First-principles data

BeHg2ZnTe4 (Pmm2) / HSE / theoretical direct band gap: 1.215 eV / direction-averaged hole mass mh (harmonic mean): 0.180 m0
K2SnSeTe (P21/m) / rev-vdW-DF2 / electron band mass: 0.34 m0
TiSnPtS6 (P3m1) / HSE06+D3(BJ) / theoretical Eg: 0.79 eV
Sn2GeSi (I-42d) / GAM / formation energy per atom: 0.11 eV/atom
Co2SnPb3 (Fmm2) / r²SCAN / density ρ: 11.87 g/cm^3 / mean NN distance: 2.786 Å / unit-cell edge length a: 5.616 Å / cell parameter along the b axis: 9.162 Å / cell parameter along the c axis: 9.337 Å / mean Sn–neighbor distance (15 nearest neighbors): 3.247 Å
ordered Sn0.5Si0.125Ge0.375 (R3m) / r²SCAN / near-Fermi-level density of states (DOS, window half-width ≈ 0.2 eV): 0.090 states/eV per atom
Nb2C (niobium subcarbide) (P-3m1) / r²SCAN / near-Fermi-level density of states (DOS, window half-width ≈ 0.2 eV): 0.327 states/eV per atom
In3BP4 (Pmm2) / GGA-PBEsol / electron band mass: 0.29 m0
Nb10CoIr (C2/m) / HSE / theoretical Eg: 0.00 eV
Zr3RhAl3Sn2 (P-62m) / PBEsol+DMFT / largest screened d-shell local moment in the paramagnetic phase: 0.094 μ_B / maximum short-time (τ = 0) d-shell moment: 1.168 μ_B / quasi-particle mass in units of the bare band mass: 1.018
InGaAsBi (P-4m2) / GGA-PBEsol / lowest zone-center optical phonon frequency (negative if imaginary): 24.29 cm⁻¹
HgMoO4 (mercuric molybdate) (C2/c) / r²SCAN+D3(BJ)-ATM / theoretical Eg: 2.54 eV
CuInSSe (I212121), uniaxial strain ∥ [001]: -0.75% / r²SCAN (remark: without LO-TO splitting) / highest Γ-point phonon frequency: 300 cm⁻¹
KSbS (P21/m) / r²SCAN / lowest zone-center optical phonon frequency (negative if imaginary): 25.44 cm⁻¹
Ca2Cu2AsSb (P-6m2), +2.4% biaxial strain in the (10-10) plane / r²SCAN / cell parameter along the c axis: 8.288 Å / density ρ: 4.983 g/cm^3 / mean NN distance: 2.702 Å / shortest center-to-vertex distance in the Sb coordination polyhedron: 2.491 Å / longest Sb–neighbour distance in the first coordination sphere: 2.507 Å / strain along the (10-10) plane normal: -1.174 %
PF3 (trifluorophosphine) (Ama2), at p = 2 GPa / r²SCAN+D3(BJ) / density ρ: 2.505 g/cm^3 / mean NN distance: 1.581 Å / shortest center-to-vertex distance in the P coordination polyhedron: 1.580 Å / longest P–neighbour distance in the first coordination sphere: 1.585 Å
alpha-CdSO4 (Pmn21), at 4 GPa / PET-OMAD-S (machine-learned potential) / bulk modulus B0: 91 GPa
Sr4O3F2 (C2/m) / HSE / theoretical Eg: 4.79 eV
ordered PbSe0.5Te0.5 (R-3m) / HSE / theoretical direct band gap: 0.963 eV [experiment: PbSe0.5Te0.5 (alloy, Fm-3m): band gap = 0.3 eV (300 K, optical gap)]
HfVW2 (Cmmm) / MACE-MPA-0 (machine-learned potential) / formation energy per atom: 0.07 eV/atom
CuSn2 (Fm-3m) / GGA-PBEsol / arithmetic mean of the Voigt and Reuss shear moduli: 12.44 GPa / Young's modulus (Voigt–Reuss–Hill average): 35.36 GPa / C11: 117.5 GPa / C12: 53.11 GPa / C44: 5.75 GPa / isotropic Poisson ratio (VRH): 0.421
ordered Ag2Te0.5Se0.5 (P21) / GGA-PBEsol / mean atomic volume: 20.6 A^3/atom
MgZn2AsClI2 (Pm) / HSE / theoretical Eg: 2.62 eV
Mg3Sc2Rh (P4/mmm) / r²SCAN-L / formation energy per atom: -0.36 eV/atom